trigonal PbGe2O6 (P321) by HSE06 hybrid DFT → calculated least direct gap 1.88 eV, calculated band gap with spin-orbit coupling 1.90 eV
rhombohedral CaSb2Te4 (R-3m) by HSE06 hybrid DFT → calculated least direct gap 0.88 eV
trigonal SnSe2 (tin(IV) selenide) (P-3m1) by HSE06 hybrid DFT → calculated least direct gap 1.86 eV, density 5.23 g/cm³, energy above competing phases -58 meV/atom [experimental value: smallest direct gap = 1.62 eV (CdI2 type (C6), direct transition, optical absorption), density = 6.01 g/cm³ (trigonal)]
monoclinic Zn2MnO3 (Cc) by r2SCAN+U → calculated least direct gap 0.96 eV
tetragonal ZnBeTe2 (I-42d) by HSE06 hybrid DFT → calculated least direct gap 2.87 eV
monoclinic Ge4Si5O18 (C2) by HSE06 hybrid DFT → calculated least direct gap 6.69 eV
NaCuO2 (Amm2) by r2SCAN+U → calculated least direct gap 1.39 eV
monoclinic ordered Na2AlTa0.5Nb0.5O5 (Pm) by PBE0 → calculated least direct gap 4.87 eV, density 4.43 g/cm³
monoclinic Cs4Al2O4(O2) (C2/m) by r2SCAN0 → calculated least direct gap 3.91 eV, density 4.41 g/cm³, energy above competing phases 59 meV/atom
tetragonal BeSnP2 (I-42d) by HSE06 hybrid DFT → calculated least direct gap 1.76 eV
monoclinic Be5CO5 (Cm) by r2SCAN meta-GGA → calculated least direct gap 0.97 eV
In2SbP (I-42d) by HSE06 hybrid DFT → calculated least direct gap 0.70 eV, density 5.30 g/cm³, energy above competing phases 27 meV/atom
trigonal Nb2V4O9 (P-3c1) by r2SCAN+U → calculated least direct gap 0.83 eV, calculated band gap with spin-orbit coupling 0.80 eV
monoclinic ZrSnO4 (P2/c) by HSE06 hybrid DFT → calculated least direct gap 5.47 eV, calculated band gap with spin-orbit coupling 5.30 eV, density 6.25 g/cm³, energy above competing phases 37 meV/atom
monoclinic KTlIn2TeSe3 (C2) by HSE06 hybrid DFT → calculated least direct gap 2.64 eV
orthorhombic KBeCl2F (Pnma) by HSE06 hybrid DFT → calculated least direct gap 6.75 eV
rhombohedral SrPbO3 (strontium plumbate) (R-3) by HSE06 hybrid DFT → calculated least direct gap 3.09 eV, density 7.22 g/cm³, energy above competing phases 12 meV/atom [experimental value: SrPbO3 (Pnma): band gap = 1.76 eV (optical); SrPbO3 (perovskite, Pnma): density = 7.828 g/cm³ (from unit-cell volume)]
cubic Ba3Rh2F12 (Pn-3m) by HSE06 hybrid DFT → calculated least direct gap 4.61 eV, calculated band gap with spin-orbit coupling 4.51 eV
cubic SrRu2H6 (Fd-3m) by HSE06 hybrid DFT → calculated least direct gap 2.21 eV, density 6.14 g/cm³
trigonal BaZrTeO6 (P312) by HSE06 hybrid DFT → calculated least direct gap 4.37 eV
rhombohedral BN (boron nitride) (R-3m) by HSE06 hybrid DFT → calculated least direct gap 5.83 eV [experimental value: BN (hexagonal (h-BN), P63/mmc): smallest direct gap = 6.45 eV (film, doped, 300 K, photocurrent excitation spectroscopy)]
monoclinic BiAuTe (C2/c) by HSE06 hybrid DFT → calculated least direct gap 0.63 eV
orthorhombic GaSi4As (P212121) by r2SCANh → calculated least direct gap 1.47 eV
orthorhombic Cd5Si2As6 (P212121) by HSE06 hybrid DFT → calculated least direct gap 0.62 eV